In8Ga6MoSiF32 (C2/m)
functional: DFT (r2SCAN)
E_f: -2.51 eV/atom

orthorhombic Co1 K1 Ni2 O4 (No. 65)
functional: r2SCAN+U+rVV10
bulk modulus: 184 GPa

orthorhombic K2 S5 Zn2 Zr1 (No. 36)
functional: DFT (r2SCAN)
cell volume per atom: 24.0 A^3/atom

osbornite (TiN)
functional: DFT (PBEsol)
cell volume per atom: 9.3 A^3/atom
measured: volume 9.49 Å³/atom (diffraction)

PrAlO3 (I4/mcm)
functional: DFT (r2SCAN)
remark: 4f moments left out
net spin moment: 0.00 μB per atom

tetragonal ordered ZrGeSb0.75As0.25 (No. 99)
functional: DFT (r2SCAN)
net spin moment: 0.00 μB per atom

Hf2ON2 (C2/c)
functional: DFT (r2SCAN)
E_f: -2.40 eV/atom

rhombohedral ordered ScHf0.75Zr0.25Fe4 (No. 160), (12-32)-oriented surface
functional: DFT (r2SCAN)
E_surf: 2.40 J/m2

trigonal Cu2 S3 (No. 156)
functional: DFT (r2SCAN)
E_f: -0.19 eV/atom

Re2GaGe2 (I4/mmm)
functional: optB86b-vdW
E_f: 0.13 eV/atom

alpha-RhBi4, (211)-oriented surface
functional: r2SCAN+rVV10
WF: 3.92 eV

Sr2CdGe3(PO4)6 (C2/c)
functional: r2SCANh
cell volume per atom: 11.9 A^3/atom

tetragonal As2 Ba1 Be2 (No. 139)
functional: hybrid DFT (HSE06)
calculated E_g^dir: 0.77 eV
calculated electronic band gap E_g with SOC included: 0.53 eV

Sr2MnSi2O7 (P-421m), interstitial O
functional: r2SCAN+U
binding energy (BE) of one additional O atom: -0.26 eV
volume occupied by a single inserted O atom: -10.4 Å3
difference in total cell magnetic moment (with minus without one interstitial O atom): 0.00 μB
absolute value of the volume change upon addition of a single oxygen atom: 10.4 Å3

rhombohedral Sc2 Si1 Te1 (No. 166)
functional: r2SCAN+rVV10
net spin moment: 0.00 μB per atom

Tc2P (Pnma)
functional: DFT (r2SCAN)
bulk modulus: 271 GPa

ZrInB (R-3m)
functional: DFT (r2SCAN)
net spin moment: 0.00 μB per atom

rock-salt LaTe
functional: r2SCAN+rVV10
shear elastic modulus: 24 GPa
modulus of elasticity: 64 GPa

monoclinic Bi1 La1 Mg17 O20 (No. 11)
functional: r2SCAN+U
density: 4.43 g/cm^3
energy relative to the most stable decomposition products: 39 meV/atom

GeTa2MoO7(AsO4)2 (P2/c)
functional: r2SCAN+D4
density: 6.00 g/cm^3

α-Mg2C3
functional: DFT (r2SCAN)
electron density-of-states effective mass: 0.92 mₑ
m*_DOS,h: 2.91 mₑ
minimum energy separation to the next conduction band for states near the CBM: 0.00 eV
lightest principal electron mass: 0.39 mₑ
maximum directional electron effective mass: 0.72 mₑ
splitting between the spin-up and spin-down conduction band minima: 0.00 eV

orthorhombic I1 La1 S1 (No. 59), spin-unpolarized
functional: r2SCAN+rVV10
density: 4.25 g/cm^3
E_coh per atom: 5.06 eV/atom
measured: I1 La1 S1 (orthorhombic, Pbca): density 5.18 g/cm³ (X-ray density)

rhombohedral Al3 Ti1 (No. 166)
functional: DFT (r2SCAN)
calculated energy band gap: 0.00 eV
measured: Al3 Ti1 (phase not stated): band gap 0 eV (metallic, no gap)

orthorhombic As3 B4 P1 (No. 31), (230)-oriented surface
functional: r2SCAN+rVV10
E_surf: 1.61 J/m2

Ga3O3N (R-3m)
functional: DFT (r2SCAN)
E_f: -1.61 eV/atom

orthorhombic As4 B1 Ga3 (No. 31)
functional: hybrid DFT (HSE06)
calculated E_g^dir: 1.43 eV
calculated electronic band gap E_g with SOC included: 1.36 eV

Sr2Sc5In3O2 (I4/mmm), (001) surface
functional: DFT (r2SCAN)
WF: 2.13 eV

tetragonal Ag1 Ba1 F1 Po1 (No. 129)
functional: r2SCAN+rVV10
density: 7.67 g/cm^3
energy relative to the most stable decomposition products: -15 meV/atom
E_coh per atom: 4.26 eV/atom

monoclinic Cu16 O32 Ta1 Y7 (No. 5)
functional: r2SCANh
E_f: -1.91 eV/atom

Th7Co4Si9 (P-6)
functional: DFT (r2SCAN)
density: 8.80 g/cm^3
energy relative to the most stable decomposition products: 156 meV/atom
E_coh per atom: 5.72 eV/atom
density of states at the Fermi level: 0.55 per eV per atom

tetragonal Al1 Be1 Co1 O4 (No. 91)
functional: DFT (r2SCAN)
E_f: -2.49 eV/atom

monoclinic Li1 O3 V1 (No. 14)
functional: r2SCAN+U, harmonic
lowest q = 0 optical phonon wavenumber at the r2SCAN+U level (negative for an unstable mode): 50 1/cm
max. phonon frequency at q = 0 (r2SCAN+U, without NAC): 1038 1/cm
min ω_ph(q) over cell-doubling q (r2SCAN+U, < 0 if imaginary): 35 1/cm
wavenumber of the largest imaginary mode at the r²SCAN+U level (written as negative, 0 if absent): 0 1/cm
maximum phonon frequency ω_max calculated with r²SCAN+U: 1038 1/cm
r²SCAN+U mean phonon frequency ⟨ω⟩: 399 1/cm